Simulation summary

HSE06 hybrid DFT run on CuNi₃In₄ [Im3̄m] finished: near-Fermi-level density of states (DOS, window half-width ≈ 0.2 eV) = 0.222 states/eV per atom
rMS-RPBEl run on Sc₃In₂Al [P4/mmm] finished: ΔE_f = -0.47 eV atom⁻¹
DFT (PBEsol) run on Sr₃Ca₂ZnN₃Cl₃ [Cm] finished: VRH shear modulus G = 33.21 GPa, VRH Young's modulus = 83.42 GPa, highest zone-center phonon frequency of the computed cell = 441.4 cm-1, ΔH_mix relative to SrCaNCl (R3m) and SrZnNCl (R3m) = -46.15 meV/atom, isotropic Poisson ratio (VRH) = 0.256, v_L (polycrystal) = 5.085 km s⁻¹
HISS run on 2H-WSe₂, applied [112̄0]–[11̄00] shear of +2.4% finished: calculated E_gap = 1.59 eV; vs measured: unstrained WSe2 (2H, P63/mmc): band gap = 1.2 eV
HSE06 hybrid DFT run on LiHfPtTl [F4̄3m] finished: calculated direct band gap = 2.226 eV, reciprocal of the direction-averaged inverse hole effective mass = 0.435 mₑ, VRH shear modulus G = 63.98 GPa, VRH Young's modulus = 166.5 GPa, c11 = 185.2 GPa, c12 = 116.5 GPa
HSE06+D3(BJ) run on POF [Pna2₁] finished: calculated E_gap = 4.89 eV
r2SCAN meta-GGA run on SrAgZnGa [R3m] finished: phonon-limited basal-plane resistivity at 300 K = 22.20 μΩ-cm, c-axis ρ_e-ph at 300 K = 97.14 μΩ-cm, electron-phonon coupling parameter = 0.627, mean free path of electrons at 300 K = 5.491 nm
DFT (PBEsol) run on KNa2MgH5 [Immm] (remark: without LO-TO splitting) finished: highest phonon wavenumber at q = 0 (without LO–TO splitting) = 1429 cm-1
BEEF-vdW run on MgSnS₂ [P3m1] finished: reciprocal of the direction-averaged inverse hole effective mass = 0.835 mₑ, VRH shear modulus G = 18.31 GPa, VRH Young's modulus = 47.99 GPa, c11 = 76.02 GPa, c12 = 29.70 GPa
HSE06 hybrid DFT run on Lu₃As₂S [P3̄m1] finished: K_0 = 88 GPa
DFT (PBEsol) run on Re2CoZn [P4mm], on the lattice of Mn2CoZn (remark: without LO-TO splitting) finished: highest phonon wavenumber at q = 0 (without LO–TO splitting) = 330 cm-1
HSE06 hybrid DFT run on CsRbKBi [F4̄3m] finished: calculated direct band gap = 0.905 eV
DFT-LDA run on BSeF [R3m] finished: reciprocal of the direction-averaged inverse hole effective mass = 0.334 mₑ, VRH shear modulus G = 29.25 GPa, VRH Young's modulus = 72.03 GPa, c11 = 179.5 GPa, c12 = 30.10 GPa
optB88-vdW run on CsBi₂F₇ [Cmmm] (remark: without LO-TO splitting) finished: highest phonon wavenumber at q = 0 (without LO–TO splitting) = 449 cm-1
DFT (PBEsol) run on Ba₂SeH₂ [P3̄m1], pressurized to 8 GPa (remark: without LO-TO splitting) finished: highest phonon wavenumber at q = 0 (without LO–TO splitting) = 854 cm-1
LAK run on Ru₃Ga [I4/mmm] (remark: doubtful: it includes the strain energy of another functional's geometry) finished: ΔE_f = -0.01 eV atom⁻¹